formula, space group, system, functional, result, expt.
CuLaTeS, P2_1/c, -, r²SCAN+rVV10, atomic volume 23 A^3/atom, "volume = 23.46 Å³/atom (153 K, diffraction)"
Zn2I3F, Cmc2_1, (010) surface, r²SCAN, ionization energy 5.8 eV, -